[r2SCAN] rubidium hydrosulfide (RbHS) (R3m), pressure: 3 GPa: average volume per atom = 22.2 A^3/atom
[BLYP] scandium yttrium oxide (ScYO₄) (Cm): average volume per atom = 12.3 A^3/atom
[PBEsol] LiYSSe (R3m): average volume per atom = 20.9 A^3/atom
[PBEsol] zinc-blende CdSe (F-43m), +3% biaxial strain in the (111) plane: average volume per atom = 29.1 A^3/atom [measured: unstrained CdSe (P63mc): volume 28.05 Å³/atom (diffraction)]